DFT results

[DFT-r2SCAN] TaInSeCl4 (C2, monoclinic) (remark: without LO-TO splitting): top optical phonon = 357 cm⁻¹
[PET-OMat-S (machine-learned potential)] Ti3C2As (P63/mmc, hexagonal): shear modulus (Hill average) = 111.6 GPa, Young's modulus (Hill average) = 279.3 GPa, elastic constant C11 = 315.4 GPa, elastic constant C12 = 124.8 GPa, elastic constant C13 = 119.8 GPa, elastic constant C33 = 326.5 GPa
[DFT-HSE06] Sc4Zr2In2ON (I4/mmm, tetragonal): calculated band gap = 0.00 eV
[DFT-PBEsol] RbZnAuS2 (Cmme): bulk modulus = 25 GPa
[vdW-DF-cx] Hf2PdN (P63/mmc): density of states within about 0.2 eV of the Fermi level = 0.688 states/eV per atom
[DFT-r2SCAN] Cs2YbCl4 (I4/mmm, tetragonal), at 3 GPa (remark: without LO-TO splitting): top optical phonon = 306 cm⁻¹
[DFT (LDA)] Ni5PdCu2 (I4/mmm, tetragonal): net moment = 0.33 μB per atom
[DFT-r2SCAN] PdPtCl6 (R-3, rhombohedral): volume = 21.6 Å³ per atom
[DFT-PBEsol] BaSe2S (Cc, monoclinic): static permittivity = 19.7
[PET-MAD-S 1.6+D3(BJ) (machine-learned potential)] Sb2S2Se (R-3m), -0.75% biaxial strain in the (0001) plane (remark: without LO-TO splitting): top optical phonon = 288 cm⁻¹
[DFT-PBEsol] Hf2FeCoAl8 (I4/mmm, tetragonal): calculated band gap = 0.00 eV
[DFT-r2SCAN] SrIn2O4 (Pnma), -3% biaxial strain in the (010) plane: mean in-plane stress, positive in tension = -8.281 GPa
[DFT-r2SCAN] Rh2O3(II)-type indium sesquioxide, +4.5% biaxial strain parallel to (001): calculated smallest direct gap = 1.077 eV [experiment: unstrained In2O3 (bixbyite, Ia-3): band gap 2.9 eV (direct)]
[rVV10] Cu2ZrCl6 (R-3, rhombohedral) (remark: doubtful): hole mass (harmonic mean over directions) = 1.981 m_e
[BEEF-vdW] Mg6NiPtPd4 (I4/mmm, tetragonal): density of states within about 0.4 eV of the Fermi level = 0.361 states/eV per atom, shear modulus (Hill average) = 25.73 GPa, Young's modulus (Hill average) = 70.55 GPa, Poisson's ratio (Hill average) = 0.371, longitudinal speed of sound in a polycrystal = 4.209 km/s, transverse speed of sound in a polycrystal = 1.907 km/s
[SCAN] LaGe2TaO8 (I-4m2): calculated band gap = 3.44 eV
[optB86b-vdW] ordered AlP0.4Sb0.6 (I-4m2, tetragonal) (remark: doubtful: it includes the strain energy of another functional's geometry): energy of formation = -0.29 eV per atom
[optB88-vdW] Cs3Rb3Cl2Br4 (C2, monoclinic): mean electron mass = 0.43 electron masses
[DFT-r2SCAN] KInS3 (Cmc21, orthorhombic): energy of formation = -0.57 eV per atom
[DFT-r2SCAN] LaPtGa3 (I4mm, tetragonal): resistivity at 300 K = 26.9 μΩ cm
[DFT-r2SCAN] potassium hydrogen fluoride (KHF2) (R-3m, rhombohedral): calculated band gap = 7.37 eV
[MACE-MPA-0 (machine-learned potential)] ZrNi2Sn (P63/mmc, hexagonal) (remark: without LO-TO splitting): top optical phonon = 230 cm⁻¹
[HSEsol] BaPd2Ge (R-3m, rhombohedral): calculated band gap = 0.00 eV
[DFT-r2SCAN] zinc indium selenide (ZnIn2Se4) (P-42m, tetragonal): volume = 27.4 Å³ per atom [experiment: ZnIn2Se4 (I-4): volume 26.60 Å³/atom (diffraction)]